DFT results

| Crystal | Symmetry | System | measured | Method | Remark | Result |
|---|---|---|---|---|---|---|
| PbSnW6 | Pm-3, #200 | - | - | WC | - | electronic DOS in a window of about ±0.2 eV centered on the Fermi energy 0.542 states/eV per atom |
| GaNi3Pt2 | Cmmm, #65 | - | - | GGA-PBEsol | - | electronic DOS in a window of about ±0.2 eV centered on the Fermi energy 1.149 states/eV per atom |
| americium(III) oxychloride | - | atomically thin sheet | - | GGA-PBEsol | doubtful | electronic DOS in a window of about ±0.2 eV centered on the Fermi energy 1.604 states/eV per atom; DOS spin polarization near EF 100 % |
| AgCuInSn | Pmm2, #25 | - | - | r²SCAN | - | electronic DOS in a window of about ±0.2 eV centered on the Fermi energy 0.321 states/eV per atom |
| GeHf3Si3Zr | Pm, #6 | constrained to the ZrTi3Si3Ge lattice | - | vdW-DF-cx | - | electronic DOS in a window of about ±0.2 eV centered on the Fermi energy 0.233 states/eV per atom |
| FeTi2Ga2 | P4/mbm | - | - | GGA-PBEsol | - | electronic DOS in a window of about ±0.2 eV centered on the Fermi energy 0.619 states/eV per atom; DOS spin polarization near EF 1.31 %; largest atomic spin magnetic moment 1.581 μ_B; magnetocrystalline anisotropy energy (MAE, easy axis positive) 0.005 meV/atom; E_MCA/V (easy axis positive) 0.060 MJ/m³; mL (most magnetic element) 0.046 μ_B |
| AgFeP | P4/nmm, #129 | at 1.5 GPa | - | OFR2 | - | electronic DOS in a window of about ±0.2 eV centered on the Fermi energy 0.290 states/eV per atom |
| tetrataenite (FeNi) | - | [100]–[001] shear strain: +3.38% | unstrained FeNi (alloy, Fm-3m): ordered moment = 2.6 μB (for Fe, neutron diffuse scattering) | rev-vdW-DF2+SOC | - | electronic DOS in a window of about ±0.2 eV centered on the Fermi energy 0.648 states/eV per atom; largest atomic spin magnetic moment 2.493 μ_B; largest single-atom μ_orb (magnitude) 0.047 μ_B |
| CePt | Cmcm, #63 | +2.4% strain applied along the [100] axis | - | r²SCAN | - | electronic DOS in a window of about ±0.2 eV centered on the Fermi energy 2.733 states/eV per atom; average vF 1.413 10⁵ m/s; DOS spin polarization near EF 69.56 %; largest atomic spin magnetic moment 0.704 μ_B |
| La3Pb4 | Immm, #71 | - | - | SOGGA | - | electronic DOS in a window of about ±0.2 eV centered on the Fermi energy 0.681 states/eV per atom |
| V2MoO6 | P-31m | on the lattice of Ta2MoO6 | - | vdW-DF2 | doubtful: the average over energy may be far from the value at the Fermi level itself, and can even change the other way | electronic DOS in a window of about ±0.2 eV centered on the Fermi energy 0.515 states/eV per atom |
| CCdNi2Ru | P4/mmm, #123 | +4.5% [100] uniaxial strain, lateral dimensions fixed | - | GGA-PBEsol | - | electronic DOS in a window of about ±0.2 eV centered on the Fermi energy 0.492 states/eV per atom; strain energy per atom 23.28 meV/atom; σ (uniaxial, tension positive) 13.04 GPa |
| Heusler Co2FeGa | - | - | - | r²SCAN | - | electronic DOS in a window of about ±0.2 eV centered on the Fermi energy 0.386 states/eV per atom; average vF 5.010 10⁵ m/s; DOS spin polarization near EF -5.34 %; largest atomic spin magnetic moment 2.915 μ_B |
| xenon(II) fluoride | Fm-3m, #225 | - | - | r2SCAN+D3(BJ) | doubtful: a missing or small moment may come from starting with too little spin, or none | electronic DOS in a window of about ±0.2 eV centered on the Fermi energy 2.127 states/eV per atom; average vF 1.654 10⁵ m/s; ΔE relative to I4/mmm 891.3 meV/atom |
| A15 PtV3 | - | -3% strain applied along the [111] axis | - | MS1 | - | electronic DOS in a window of about ±0.2 eV centered on the Fermi energy 1.271 states/eV per atom |
| Co5Fe2Ni | I4/mmm, #139 | -2% strain applied along the [001] axis | - | r²SCAN | - | electronic DOS in a window of about ±0.2 eV centered on the Fermi energy 0.576 states/eV per atom; DOS spin polarization near EF -58.46 %; largest atomic spin magnetic moment 2.946 μ_B; mL (most magnetic element) 0.052 μ_B; strain energy per atom 1.546 meV/atom; σ (uniaxial, tension positive) -2.041 GPa |